DFT results

| Crystal | Space group | Case | Functional | Remark | Volume per atom [A^3/atom] | experiment |
|---|---|---|---|---|---|---|
| δ-hafnium nitride | - | - | DFT-r2SCAN | - | 11.6 | volume 11.53 Å³/atom (diffraction) |
| trigonal ordered Sn0.25Si1.75GeC | P3m1 | (0001) plane strained biaxially by -0.8% | GFN1-xTB (tight binding) | - | 16.8 | - |
| GeSnO4 | P-4m2 | - | MACE-MPA-0 (machine-learned potential) | - | 11.1 | - |
| tetragonal Hf4N3 | I4/mmm | +0.75% uniaxial deformation along [001] | DFT-PBEsol | - | 13.0 | - |
| Ga6P4SbAs | Pm | -3.6% biaxial strain in the (001) plane | DFT-PBEsol | - | 20.6 | - |
| Cd8S4Te3Se | P3m1 | - | PET-OMat-S (machine-learned potential) | - | 30.3 | - |
| CdI2-type hafnium diselenide | - | -0.5% uniaxial deformation along [11-20] | rev-vdW-DF2 | - | 24.8 | - |
| orthorhombic ordered Ga0.5Al0.5 | Aem2 | - | MACE-MPA-0 (machine-learned potential) | - | 19.8 | - |
| orthorhombic IrSbFe2O6 | Cmc21 | - | PBE+U | - | 16.5 | - |
| cubic TiRh3 | Pm-3m | - | DFT-PBE | - | 14.2 | volume 13.96 Å³/atom (diffraction) |
| tetragonal CuIn2Bi2 | I4mm | - | PBE+D3(BJ) | - | 24.7 | - |
| tetragonal Li2SrSnS4 | I-42m | -1.2% uniaxial deformation along [100] | CHGNet 0.3.0 (machine-learned potential) | - | 22.5 | unstrained Li2SrSnS4 (I-42m): volume 21.94 Å³/atom (296 K, diffraction) |
| orthorhombic TaZrGe2 | Cmmm | under 5 GPa | DFT-PBE | - | 17.4 | - |
| rhombohedral PbHgS2 | R3m | under 6 GPa | DFT (LDA) | - | 20.7 | - |
| Pt3NiGeSi3 | Pm | -0.8% biaxial strain in the (001) plane | MACE-MPA-0 (machine-learned potential) | - | 14.8 | - |
| monoclinic ordered Hf0.25Zr0.5Ti0.25O2 | Pm | (001) plane strained biaxially by -2.4% | PET-MAD-S 1.6 (machine-learned potential) | - | 11.0 | - |
| Nb2Se5 | I4/mmm | - | DFT (LDA) | - | 38.4 | - |
| anatase-type zirconia | - | - | CHGNet 0.3.0 (machine-learned potential) | - | 14.9 | ZrO2 (P21/c): volume 11.74 Å³/atom (diffraction) |
| monoclinic Al6P4AsSb | Cm | - | SevenNet-0 (machine-learned potential) | - | 22.4 | - |
| 3C-silicon carbide | F-43m | - | Tersoff (force field) | - | 10.4 | volume 10.35 Å³/atom (diffraction) |
| monoclinic Ag2PdSn | Pm | -0.8% uniaxial deformation along [100] | DFT-PBEsol | - | 17.3 | - |
| Ba2Pd4PAs3 | P4mm | +2% biaxial strain in the (110) plane | DFT-PBE | - | 22.7 | - |
| tetragonal Sr2FeTaO6 | P4/mmm | - | DFT-PBEsol | doubtful | 12.3 | Sr2FeTaO6 (P21/c): volume 12.57 Å³/atom (diffraction) |
| tetragonal ordered Si0.5Ge0.25Sn0.25 | P-4m2 | (001) plane strained biaxially by +2% | DFT (LDA) | - | 24.0 | - |
| monoclinic ordered Mg0.25Cd0.5Hg0.25Se | Cm | - | MACE-MPA-0+D3(BJ) (machine-learned potential) | - | 28.3 | - |
| Ba2CrNiO6 | P4/mmm | - | PET-OMat-S (machine-learned potential) | doubtful: it relaxed to a cell whose proportions differ from the given one's by over 8% | 13.1 | - |
| cubic cesium | Im-3m | (111) plane strained biaxially by -3% | SevenNet-l3i5 (machine-learned potential) | doubtful: the result may have an error that comes from the set-up or the analysis | 104.8 | unstrained Cs (Im-3m): volume 111.66 Å³/atom (78 K, diffraction) |
| orthorhombic manganese disulfide | Pnnm | -1.5% uniaxial deformation along [100] | SevenNet-l3i5 (machine-learned potential) | - | 14.1 | unstrained MnS2 (Pa-3): volume 18.76 Å³/atom (diffraction) |
| tetragonal CoNi2F6 | P42/mnm | - | PBE+U | - | 11.7 | - |
| monoclinic Mn3NiCu2Al6 | P2/m | under 3 GPa | SevenNet-0 (machine-learned potential) | - | 12.6 | - |
| hexagonal Sc5Pb3 | P63/mcm | - | DFT-PBE | - | 24.6 | volume 23.90 Å³/atom (diffraction) |
| rhombohedral ordered AlP0.5Sb0.5 | R3m | (0001) plane strained biaxially by -0.5% | DFT-PBE | - | 25.0 | - |